Simulation summary

Compound  Space group  System  Method  Remark  Result  experiment
cesium ferrate  No. 62  -  r2SCAN+U  the magnetic order is undecided  highest magnetic moment on any atom 1.43 μB; magnetisation μ0M 0.16 T; energy advantage of parallel spin alignment over the best alternative arrangement 0.0 meV per magnetic atom  -
AlGeO2(AsO4)  No. 1  -  r2SCAN+rVV10, averaged at 300 K  -  average hole effective mass 6.70 m_0  -
Sr7In  Cmcm  -  DFT-r2SCAN  -  formation enthalpy -0.16 eV/atom  -
Pb26HgSe27  No. 225  spin-restricted  HSEsol  -  calculated energy gap 0.56 eV  -
Ca6HfO8  No. 225  ion: He, by: interstitial, directions: 1  HSE06 (on a learned potential's structures, which DFT didn't relax again where its forces were small, with any size correction from that potential's own relaxations, and in HSE06's lattice)  -  HSE06 migration barrier of interstitial He along the lowest-energy path 2.32 eV  -
TiO2-II  Pbcn  -  r2SCAN+U+rVV10  -  density 4.34 g/cm³; energy relative to competing phases -149 meV/atom  density 4.37 g/cm³ (srilankite)
Ba2SiS3F2  Pnma  -  DFT-HSE06  -  calculated energy gap 4.51 eV  -
Sr3LaZnRuO8  No. 38  -  DFT-r2SCAN  -  average volume per atom 13.8 A^3/atom  -
Sr7CrTa4V4O24  Cmm2  -  DFT-HSE06  -  formation enthalpy -2.99 eV/atom  -
CaInN  Cmcm  neutral N vacancy  r2SCAN+rVV10  -  ΔM_tot per vacancy 0.00 μB  -
Pt5Cu2Si  No. 55  -  DFT-r2SCAN  -  bulk modulus B0 231 GPa  -
Be2Sc2Al4O11  C2/c  (111) surface  DFT-r2SCAN  -  E_surf 1.67 J/m2  -
Nb6AsSeS6  Pm  -  DFT-r2SCAN  -  bulk modulus B0 93 GPa  -
Sr3NiNb2O9  P-3c1  -  r2SCAN, with faces that a learned potential relaxed and DFT didn't  -  nanoparticle formation energy ΔEf at a size of 5 nm, using slab models relaxed only with a machine-learned interatomic potential -2.832 eV/atom  -
La3RuPt2In3  No. 62  (230) facet  DFT-r2SCAN  -  r2SCAN molecular adsorption energy of CH4 -0.23 eV  -
Mg3Sn5O13  No. 2  -  BEEF-vdW  -  average volume per atom 12.3 A^3/atom  -
Ba3Ca4H12Cl2  P-6  -  DFT-r2SCAN  -  formation enthalpy -0.94 eV/atom  -
cubic pyrochlore Cd2Re2O7  -  -  r2SCAN+rVV10  -  G 90 GPa; Young modulus 232 GPa  -
FeCoBe4  No. 216  -  DFT-r2SCAN  -  average volume per atom 8.6 A^3/atom  -
SrCaCo2Si2  No. 51  -  DFT-r2SCAN  -  average volume per atom 21.2 A^3/atom  -
Li2PbGeS4  I-42m  -  DFT-HSE06  -  calculated energy gap 3.05 eV  band gap 2.41 eV
Mg8Hg3Al2Se12S2  No. 115  -  r2SCAN+rVV10  -  G 16 GPa; Young modulus 43 GPa  -
KBaScPoO6  No. 166  -  DFT-r2SCAN  -  average volume per atom 15.3 A^3/atom  -
Lu2MnHf2N5  No. 12  -  DFT-r2SCAN  -  formation enthalpy -1.74 eV/atom  -
In3GaN4  No. 121  -  DFT-r2SCAN  -  density 6.76 g/cm³; energy relative to competing phases 33 meV/atom; atomisation energy per atom 3.85 eV/atom  -
Pt11Bi16I6  No. 90  (001) facet  RPBE  relaxed again to a volume 10% larger than its try's  DFT-RPBE OOH adsorption energy 3.91 eV  -
CoIrP4  No. 4  -  DFT-r2SCAN  -  net magnetic moment μ 0.00 μB/atom  -
Cs2Mn2ZnAlAs4  C222  (010) surface  DFT-r2SCAN  -  E_surf 0.28 J/m2  -
Al2PI2Cl  I-42d  -  DFT-r2SCAN  -  formation enthalpy -0.93 eV/atom  -
Ca7CuZn8O16  No. 4  -  r2SCANh  the magnetic order is undecided  highest magnetic moment on any atom 0.68 μB; energy advantage of parallel spin alignment over the best alternative arrangement 5 meV per magnetic atom  -
Cs2HgCd2Te4  Ibam  -  r2SCAN+rVV10  -  net magnetic moment μ 0.00 μB/atom  -
RhV3O9  No. 194  -  DFT-r2SCAN  -  average volume per atom 19.5 A^3/atom  -